{"formula": "Ge7Si", "sg": "C2/m", "case": "+1% biaxial strain in the (001) plane, other dimensions held", "xc": "optB86b-vdW", "remark": "doubtful: the gap is so narrow that the bands may be crossed or inverted", "theoretical lowest direct bandgap [eV]": 0.051}
{"formula": "tetragonal zirconia", "sg": "P4_2/nmc, no. 137", "xc": "GGA-PBEsol", "theoretical lowest direct bandgap [eV]": 4.095, "measured": "ZrO2 (tetragonal, P42/nmc): smallest direct gap 5.87 eV (film, nanostructure, 5 nm layers in Al2O3 nanolaminate, Al2O3 absorption subtracted, optical transmission and reflection)"}
{"formula": "trigonal ordered Hf0.25Zr0.75Se2", "sg": "P-3m1, no. 164", "case": "+0.5% biaxial strain in the (0001) plane", "xc": "HSEsol", "theoretical lowest direct bandgap [eV]": 0.782}
{"formula": "LaOI", "sg": "P4/nmm", "xc": "GGA-PBEsol", "theoretical lowest direct bandgap [eV]": 3.217, "measured": "band gap 4.82 eV (powder, diffuse reflectance)"}
{"formula": "monoclinic PtZrS4", "sg": "C2/m, no. 12", "xc": "optB88-vdW", "theoretical lowest direct bandgap [eV]": 0.774}
{"formula": "SnGeSi2O8", "sg": "P1", "xc": "HSE06@PBE", "theoretical lowest direct bandgap [eV]": 5.373}
{"formula": "WSSe", "sg": "P-6m2", "case": "-2.4% biaxial strain in the (0001) plane", "xc": "LDA (VWN)", "theoretical lowest direct bandgap [eV]": 1.657, "measured": "WSSe (alloy, P63/mmc): optical gap 1.77 eV (1 layer, micro-photoluminescence peak)"}
{"formula": "ZrGeO4", "sg": "Cmmm", "xc": "HSEsol", "theoretical lowest direct bandgap [eV]": 2.838}
{"formula": "zinc-blende indium phosphide", "case": "-1.5% uniaxial strain along [110]", "xc": "GW (G0W0@PBE)", "theoretical lowest direct bandgap [eV]": 1.237, "measured": "unstrained InP (sphalerite, F-43m): band gap 1.35 eV (at Γ)"}
{"formula": "trigonal ZnHgCdSe3", "sg": "P3m1, no. 156", "xc": "HSE", "theoretical lowest direct bandgap [eV]": 0.478}
{"formula": "6H-SiC", "sg": "P63mc", "case": "started as P63mc (form 1)", "xc": "HSE06@PBE", "theoretical lowest direct bandgap [eV]": 4.187, "measured": "SiC (cubic, F-43m): smallest direct gap 6.0 eV (300 K)"}
{"formula": "tetragonal Mg2RbAsSe", "sg": "I-4m2, no. 119", "case": "-1.5% biaxial strain in the (001) plane", "xc": "GW (G0W0@PBE)", "theoretical lowest direct bandgap [eV]": 1.709}
{"formula": "alpha-lithium gallate", "xc": "HSE06@PBE", "theoretical lowest direct bandgap [eV]": 5.576, "measured": "LiGaO2 (Pna21): band gap 5.6 eV (powder, optical band gap)"}
{"formula": "orthorhombic ordered GaP0.75As0.25", "sg": "Amm2, no. 38", "case": "at 6 GPa", "xc": "PBE0@PBE", "theoretical lowest direct bandgap [eV]": 2.743}
{"formula": "Zn3SSeTe", "sg": "P3m1", "xc": "GW (G0W0@PBE)", "theoretical lowest direct bandgap [eV]": 0.841}
{"formula": "monoclinic AlSc4YN6", "sg": "Cm, no. 8", "xc": "HSE", "theoretical lowest direct bandgap [eV]": 1.253}
{"formula": "monoclinic ordered Ge0.5Si2.5N4", "sg": "Pm, no. 6", "case": "-3.6% biaxial strain in the (001) plane, other dimensions held", "xc": "GGA-PBE", "theoretical lowest direct bandgap [eV]": 4.513}
{"formula": "tetragonal PbGeZr2O6", "sg": "P4/mmm, no. 123", "xc": "PBE0@PBE", "theoretical lowest direct bandgap [eV]": 3.834}
{"formula": "monoclinic TaAlSr2S6", "sg": "C2/m, no. 12", "xc": "HSE06@PBE", "theoretical lowest direct bandgap [eV]": 1.713}
{"formula": "trigonal GaIn3Se3S", "sg": "P3m1, no. 156", "xc": "PBE+D3(BJ)", "theoretical lowest direct bandgap [eV]": 0.398}
{"formula": "trigonal ordered SnS1.25Se0.75", "sg": "P3m1, no. 156", "xc": "HSE06@PBE", "theoretical lowest direct bandgap [eV]": 1.615, "measured": "SnS1.25Se0.75 (alloy, P-3m1): optical gap 1.71 eV (300 K, piezoreflectance)"}
{"formula": "LuYCl6", "case": "two-dimensional (2D) nanosheet", "xc": "HSE06@PBE", "theoretical lowest direct bandgap [eV]": 6.857}
{"formula": "trigonal GaYP2", "sg": "P3m1, no. 156", "xc": "GW (G0W0@PBE)", "theoretical lowest direct bandgap [eV]": 1.671}
{"formula": "Pb2SnSeTe2", "sg": "Imm2", "case": "+1.6% biaxial strain in the (010) plane", "xc": "r²SCAN", "theoretical lowest direct bandgap [eV]": 0.528}